Computed values

LaAgZn$_2$ (R3m)
functional: MACE-MPA-0 (machine-learned potential)
volume: 22.3 Å³/atom

AgSbSe (Pmn2$_1$)
functional: PET-OMat-S (machine-learned potential)
volume: 25.6 Å³/atom

Cu3InSb2 (I4/mmm)
functional: rev-vdW-DF2
volume: 19.8 Å³/atom

chalcopyrite AgInS$_2$ (I$\bar{4}$2d)
functional: HISS
volume: 24.5 Å³/atom
measured: volume = 24.16 Å³/atom (diffraction)

ordered Rb$_{0.5}$K$_{0.5}$Br (Fm$\bar{3}$m)
functional: DFT (r2SCAN)
volume: 33.4 Å³/atom

Nb$_5$Mo$_3$ (P4/mmm), at 1.5 gigapascals
functional: hybrid DFT (HSE06)
volume: 16.7 Å³/atom

Ni$_3$N (P$\bar{6}$m2)
functional: DFT (LDA)
volume: 9.1 Å³/atom

Ti$_2$AgAl$_3$ (Cmmm), +1.5% isotropic strain within the (010) plane
functional: PET-OMat-S (machine-learned potential)
volume: 16.6 Å³/atom

CdZn$_2$Te$_3$ (P3m1), at 1.5 gigapascals
functional: DFT-PBEsol
volume: 29.0 Å³/atom

TlInCd$_2$F$_4$Cl$_2$ (I4mm), at 2 gigapascals
functional: hybrid DFT (HSE06)
volume: 20.7 Å³/atom

half-Heusler ZrCoBi, ε_[110] = +2%, uniaxial
functional: PET-MAD-S 1.6 (machine-learned potential)
volume: 19.8 Å³/atom

Ca$_2$La$_4$Mn$_2$ON (I4/mmm)
functional: PET-OMat-S (machine-learned potential)
volume: 25.8 Å³/atom

SrPbCl$_2$I$_2$ (P$\bar{1}$)
functional: rVV10
volume: 36.2 Å³/atom

TiNiGe (P$\bar{6}$2m)
functional: HSEsol
volume: 13.3 Å³/atom

TiSi$_2$C$_3$ (P3m1), at 10 gigapascals
functional: DFT-PBEsol
volume: 10.7 Å³/atom

Mg3Pt2Ag (P4/mmm)
functional: DFT-PBEsol
volume: 16.1 Å³/atom